Computed values

| compound | symmetry | method | calculated band gap E_g [eV] | lab value |
|---|---|---|---|---|
| In₂Ti₂O₇ | C2/m, #12 | an optimally tuned hybrid with spin-orbit coupling | 5.46 | - |
| BeZnSi2P4 | I-4 | G0W0 with spin-orbit coupling | 2.15 | - |
| Ca₃La₃(BO₃)₅ | P6₃mc, #186 | HSE06 | 6.54 | - |
| chalcopyrite CdSiAs₂ | - | r2SCANh | 1.61 | band gap = 1.6 eV |
| ZnAs2O4 | P21/c | r2SCAN+D4 | 4.00 | - |
| BaLaAuS3 | Cmcm | HSE06 | 2.53 | - |
| La₃InO₆ | Cmc2₁, #36 | an optimally tuned hybrid with spin-orbit coupling | 4.85 | - |
| K₂HgSnSe₄ | I4̄2m, #121 | HSE06 | 2.44 | K2HgSnSe4 (tetragonal): band gap = 2.01 eV |
| Mn₁₆TeO₃₁ | Cm, #8 | r2SCAN+U | 0.00 | - |
| Ca₆SnO₈ | Fm3̄m, #225 | G0W0 with spin-orbit coupling | 5.68 | - |
| ScGeTe4 | Cmc21 | r2SCAN+D4 | 0.00 | - |
| Cu2MgSiS4 | Pmn21 | HSE06 | 3.06 | band gap = 3.2 eV (orthorhombic) |